Computed values

[AM05] AsTe2 (space group P-3m1, trigonal): mean atomic volume = 27 A^3/atom
[BLYP] LaYMgAl (space group P4mm, tetragonal), using the LaYAgAl cell parameters: electronic DOS in a window of about ±0.2 eV centered on the Fermi energy = 0.874 states/eV per atom
[r2SCAN] Ta2RuPt (space group Cmmm), -1.6% uniaxial strain along [001]: electronic DOS in a window of about ±0.2 eV centered on the Fermi energy = 0.510 states/eV per atom, E_strained − E_unstrained = 2.606 meV per atom, tension-positive uniaxial stress = -3.111 GPa
[LDA] BiGaO2S (space group P4mm): second-order elastic constant C13 = 66.71 GPa, second-order elastic constant C33 = 135.9 GPa, second-order elastic constant C44 = 32.26 GPa, polycrystalline Poisson's ratio ν (Hill average) = 0.317, longitudinal sound velocity v_l (polycrystalline) = 4.903 km/s, transverse sound velocity v_t of the polycrystalline aggregate = 2.539 km/s
[MACE-MPA-0 (machine-learned potential)] MgCo2 (space group Fd-3m, cubic) (remark: without LO-TO splitting): highest optical phonon frequency at Γ = 277 cm^-1
[PBEsol] Lu2SnSe (space group R-3m, rhombohedral): E_form = -1.1 eV atom⁻¹
[PBEsol] BaBi2 (space group Cmcm, orthorhombic): electronic DOS in a window of about ±0.2 eV centered on the Fermi energy = 0.356 states/eV per atom, energy per atom referenced to the P21/m structure = 16.56 meV per atom
[HSE06] Ca3Lu3As2PS3 (space group Cm): calculated band gap E_g = 1.0 eV
[r2SCAN] MgLaAgGa2 (space group I-4m2): E_form = -0.5 eV atom⁻¹
[PET-OMAD-S+D3(BJ) (machine-learned potential)] GaGeS3 (space group P-31m, trigonal): B_0 = 42 GPa
[r2SCAN] YIn2AlAs4 (space group I4/mmm): E_form = -0.5 eV atom⁻¹
[WC] AgCu2PTe4 (space group I-42m, tetragonal): lowest zone-centre optic mode frequency (negative when imaginary) = 33.29 cm^-1
[PBEsol] Ta4Rh (space group I4/m, tetragonal): electronic DOS in a window of about ±0.2 eV centered on the Fermi energy = 0.661 states/eV per atom
[r2SCAN+D3(BJ)] dicopper telluride (Cu2Te) (space group Cmcm, orthorhombic), biaxially strained by -2% in the (010) plane: calculated band gap E_g = 0.0 eV; vs lab value: unstrained Cu2Te (phase not stated): optical gap 1.08 eV
[OFR2] MnIr3 (space group Pm-3m, cubic): mean atomic volume = 14 A^3/atom
[LDA] C8H18N2Te4 (space group C2/m, monoclinic): CBM effective mass = 1.28 m_e
[TPSS] ZrPd2NiSi4 (space group Pm): electronic DOS in a window of about ±0.2 eV centered on the Fermi energy = 0.369 states/eV per atom
[PBEsol] ScZrRuIn (space group P4mm, tetragonal): E_form = -0.6 eV atom⁻¹
[r2SCAN+rVV10] TaPd3 (space group Pmmn, orthorhombic): E_form = -0.5 eV atom⁻¹; vs lab value: TaPd3 (I4/mmm): formation enthalpy -144.4 kJ/mol (direct synthesis calorimetry at 1473 K)
[r2SCAN] SrCaO2 (space group P-3m1, trigonal), 12% unlike-species pairs, P-3m1 ordering: relative energy vs. the P-3m1 ordering with 25% heteroatomic pairs = 0.546 meV per atom
[r2SCAN] CaRuPb2O6 (space group R3, rhombohedral), 71% unlike-species pairs, R3 ordering: electronic DOS in a window of about ±0.4 eV centered on the Fermi energy = 0.205 states/eV per atom, spin polarization around the Fermi energy = 44.08 %, largest local magnetic moment (spin contribution) = 1.510 μ_B, relative energy vs. the R-3 ordering with 57% heteroatomic pairs = 61.28 meV per atom
[PBEsol] ScCoC (space group P4_2/mmc, tetragonal), ferromagnetic (remark: doubtful): magnetic moment per atom = 0.1 μB per atom
[BEEF-vdW] Al2Ga2SSe5 (space group P-3m1, trigonal): E_form = -0.6 eV atom⁻¹
[SCAN+rVV10] AuGaCl4 (space group P-1, triclinic): CBM effective mass = 0.68 m_e
[MACE-MPA-0 (machine-learned potential)] Pt3FeNi4 (space group Pmm2): mean atomic volume = 13 A^3/atom
[PBEsol] Sc2Al3BN6 (space group R3), +2% biaxial strain in the (0001) plane: CBM effective mass = 1.18 m_e
[GFN1-xTB (tight binding)] NbMoS4 (space group R3m, rhombohedral), under an applied pressure of 1.5 GPa: calculated band gap E_g = 0.0 eV
[PBEsol] NaYAg2Cl6 (space group R3, rhombohedral), under an applied pressure of 6 GPa (remark: doubtful: it relaxed to a cell whose proportions differ from the given one's by over 8%): harmonic mean of the directional hole effective masses = 1.143 m_e
[HSE06] MgY3Sn2 (space group P4/mmm), on the lattice of MgY3Ga2: calculated band gap E_g = 0.0 eV
[HSE06] Mg3Hg4Se7 (space group R3m, rhombohedral): CBM effective mass = 0.07 m_e
[PBEsol] Co6TiSi4 (space group P-6m2), at 4 GPa: calculated band gap E_g = 0.0 eV
[MACE-MPA-0 (machine-learned potential)] CsKIn2O2 (space group Cm, monoclinic): mean atomic volume = 28 A^3/atom